DFT results

manganese(II) niobate [P4_2/mnm, no. 136] by PBEsol+DMFT → largest lasting moment of a d shell in the paramagnet 4.789 μB, largest instantaneous moment of a d shell 4.812 μB
rock salt baria, +3% [001]/[110] shear strain by hybrid DFT (HSE06) (remark: doubtful) → hole mass (harmonic mean over directions) 0.963 m_e
Fe3Ir8 [C2/m], +1.12% shear strain between [001] and [010] by DFT (PBEsol) → magnetic moment 0.6 μB/atom
BaSrY2O5 [P-1, no. 2], +1.5% (001) biaxial strain by DFT (r2SCAN) → computed band gap 3.6 eV
SbGa3Se4Te2 [Cm], +1.6% uniaxial strain along [100] by PET-MAD-S 1.6 (machine-learned potential) → volume 30 Å³/atom
Fe3CoPdMn [P3m1, no. 156] by DFT (r2SCAN) → lattice constant a 4.132 Å, lattice constant c 5.178 Å, density 8.410 g/cm³, mean distance to the nearest neighbour 2.471 Å, shortest distance from Mn to its first shell of neighbours 2.549 Å, longest distance from Mn to its first shell of neighbours 3.055 Å
InB3NP3 [Pm] by DFT (PBEsol) → volume 13 Å³/atom
BaOsGeO6 [P312, no. 149] by DFT (r2SCAN) → density 6.320 g/cm³, mean distance to the nearest neighbour 1.998 Å, lattice constant a 5.178 Å, lattice constant c 5.615 Å
LaNiIn [P-62m, no. 189] by vdW-DF2 → formation energy -0.5 eV/atom
LiLa2AgO2S2 [P-4m2, no. 115] by DSH → computed band gap 3.9 eV
MgIrLi2 [P4/mmm] by optB86b-vdW → computed band gap 0.0 eV
SbSeI [Pnma], +0.75% biaxial strain in the (001) plane by rev-vdW-DF2 → energy relative to the unstrained cell 0.370 meV/atom, mean in-plane stress, positive in tension 0.267 GPa
MgSc2Fe [P4/mmm], -2% biaxial strain in the (001) plane by DFT (r2SCAN) (remark: without LO-TO splitting) → highest zone-center phonon 277 cm-1
elemental nitrogen [P-1, no. 2], ε_[010] = +1.5%, uniaxial by HSE06+D3(BJ) → computed smallest direct gap 9.209 eV, hole mass (harmonic mean over directions) 4.801 m_e [lab value: N2 (Pa-3): optical gap 8.5 eV (film, 6 K, VUV absorption)]
Nb2AlN [P6_3/mmc, no. 194] by PBEsol+DMFT → largest lasting moment of a d shell in the paramagnet 0.000 μB, largest instantaneous moment of a d shell 1.692 μB, mass enhancement of the quasiparticles 1.101
GaNbF8 [Cmmm, no. 65] by PET-MAD-S 1.6+D3(BJ) (machine-learned potential) → volume 12 Å³/atom
ScIrFeB2 [I-4m2, no. 119] by MACE-MPA-0 (machine-learned potential) → shear modulus (Hill average) 79.69 GPa, Young's modulus (Hill average) 207.6 GPa, elastic constant C11 245.5 GPa, elastic constant C12 169.0 GPa, elastic constant C13 129.7 GPa, elastic constant C33 236.9 GPa
Nb3Cr2Mo3 [Immm, no. 71], in the Nb3W2Mo3 lattice by hybrid DFT (HSE06) → computed band gap 0.0 eV
r-boron nitride [R3m, no. 160] by hybrid DFT (HSE06) → electron effective mass 0.48 m_e
cubic perovskite TlNiF3 [Pm-3m] by r2SCAN0 → computed band gap 5.8 eV
BiTlF6 [Fm-3m, no. 225], ε_[001] = +2.4%, uniaxial by HLE17 (remark: doubtful) → hole mass (harmonic mean over directions) 0.930 m_e
CrIr2Rh [P4/mmm, no. 123] by TM → magnetic moment 0.3 μB/atom
Cd3Hg3Se2Te4 [Cm, no. 8] by hybrid DFT (HSE06) → lattice constant a 16.82 Å, lattice constant b 4.545 Å, lattice constant c 10.83 Å, density 6.695 g/cm³, mean distance to the nearest neighbour 2.744 Å, β of the conventional cell 105.6 °
Ti2CoVSi2 [R3m, no. 160] by DFT (PBEsol) → transverse speed of sound in a polycrystal 3.809 km/s, elastic Debye temperature 525.4 K
Zr3In2Ga [P4/mmm, no. 123], [100] axis strained by -2.25%, remaining dimensions unchanged by DFT (r2SCAN) → mean distance to the nearest neighbour 2.978 Å, shortest distance from Ga to its first shell of neighbours 2.910 Å, longest distance from Ga to its first shell of neighbours 3.116 Å
LiZrIrSn [F-43m, no. 216] by RPA@r2SCAN (remark: doubtful: it includes the strain energy of another functional's geometry) → formation energy -0.8 eV/atom
ordered Mo0.5W0.5N2 [P-6m2, no. 187], +3% biaxial (11-20) strain at constant perpendicular cell length by DFT (r2SCAN) → electron effective mass 0.50 m_e
MgNiO2 [P4/mmm, no. 123] by TM → magnetic moment 0.5 μB/atom
Hf2FeSi [I-4m2, no. 119] by hybrid DFT (HSE06) (remark: doubtful: the cells may be in different spin or electronic states, so their differences needn't come from the stated change) → energy relative to the Cmcm structure 240.0 meV/atom
GdCu2 [Imma, no. 74], -1.5% (001) biaxial strain by DFT (r2SCAN) → density of states within about 0.2 eV of the Fermi level 0.638 states/eV per atom, spin polarisation near the Fermi level 1.99 %, largest spin moment on one atom 7.197 μB, energy relative to the unstrained cell 2.465 meV/atom, mean in-plane stress, positive in tension -1.528 GPa
CdSnSSe [P6_3mc, no. 186] by r2SCAN+rVV10 → volume 29 Å³/atom
W2VSnS8 [P3m1, no. 156] by DFT (LDA) (remark: doubtful: it includes the strain energy of another functional's geometry) → formation energy -0.7 eV/atom